Calculated properties

* O17 Ti9 [Cmcm, #63]: r2SCAN shear modulus 66 GPa, Young's modulus E 178 GPa
* Ge1 Ni3 Zr4 [Pm, #6], (001) slab, no spin: PBEsol surface formation energy 1.62 J/m²
* Nb5NiGe3 [P63/mcm], (10-10) surface: r2SCAN surface formation energy 1.89 J/m²
* GdAg11AlAs3Se16 [Pm]: HSE06 calculated min. direct gap 0.83 eV
* Li2 Se2 Zn1 [P42/nmc, #137], (103) slab: r2SCAN+rVV10 surface formation energy 0.43 J/m²
* beta-AgI [P63mc], (21-30) surface: r2SCAN surface formation energy 0.11 J/m²
* Lu2 Se3 [Fddd, #70]: r2SCAN magnetization M 0.00 μB/atom
* Ge1 O5 Tm2 [C2/c, #15]: HSE06 formation enthalpy -3.08 eV atom⁻¹
* ordered K1.5Na0.5SnO3 [C2/m, #12]: HSE06 magnetization M 0.00 μB/atom
* Nb6 O16 Sr1 [Amm2, #38]: a search for surface states (r2SCAN) (remark: a learned potential puts a cut that couldn't be used 0.30 J/m² lower; the crystal distorts in a learned potential) calculated intrusion of empty surface bands into the bulk gap 0.45 eV, calculated extent of occupied surface states into the band gap 0.18 eV, calculated energy range of the band gap covered by surface states 0.63 eV
* Ag8 Al1 [I4/mmm, #139]: r2SCAN formation enthalpy -0.01 eV atom⁻¹
* ordered W0.75Mo0.25Se0.5S1.5 [P63/mmc, #194]: r2SCAN+rVV10 calculated energy band gap 1.12 eV
* Br10 Ca5 F10 Ga1 Rb9 [I4, #79]: r2SCAN+rVV10 shear modulus 17 GPa, Young's modulus E 43 GPa
* Al2 Ga1 N3 [Imm2, #44]: HSE06 calculated energy band gap 4.51 eV [experimental value: Al2 Ga1 N3 (alloy, P63mc): band gap = 4.87 eV (film, optical transmittance and reflectance)]
* Au2 N2 Ti3 [P-3m1, #164], (0001) slab: r2SCAN (remark: on (0001), next to Au) activation barrier Ea for dissociative adsorption of H2O(g) calculated with the r2SCAN functional 1.56 eV, dissociation barrier of adsorbed H2O (r2SCAN) 1.82 eV, r2SCAN TS energy for H2O dissociation relative to the gas-phase molecule and clean surface 1.56 eV, r2SCAN energy of H2O fragments coadsorbed on neighboring sites 1.24 eV
* Hf6 N5 [C2/m, #12]: r2SCAN D_calc 13.66 g/cc, E_compound − E_competing phases 39 meV atom⁻¹, cohesive energy per atom 7.39 eV atom⁻¹, DOS at EF 0.33 per eV per atom
* Co1 O4 Sc2 [P4122, #91]: r2SCAN+U D_calc 4.25 g/cc, E_compound − E_competing phases 75 meV atom⁻¹
* h-BN-type ZnO [P63/mmc]: r2SCAN formation enthalpy -1.58 eV atom⁻¹ [experimental value: ZnO (P63mc): formation enthalpy = -348.28 kJ/mol (298.15 K)]
* Na3 Nb2 O4 [P-3m1, #164]: r2SCAN+rVV10 compression modulus 108 GPa
* LaTaC2 [R-3m], (10-14) surface: r2SCAN+rVV10 surface formation energy 1.10 J/m²
* Au8 Hf7 In8 Sc1 [F-43m, #216]: r2SCAN D_calc 11.78 g/cc, E_compound − E_competing phases 9 meV atom⁻¹, cohesive energy per atom 4.50 eV atom⁻¹, DOS at EF 0.32 per eV per atom
* BaH2 [Fm-3m]: HSE06 (remark: or more) min[E_VB1(k) − E_VB2(k)] for the top two valence bands near the VBM (HSE06) 3.00 eV
* As4 B2 Be1 Si1 [I-4, #82]: HSE06 calculated energy band gap 1.43 eV
* NaAlSe2 [I4/mcm]: r2SCAN D_calc 3.73 g/cc, E_compound − E_competing phases 24 meV atom⁻¹, cohesive energy per atom 3.64 eV atom⁻¹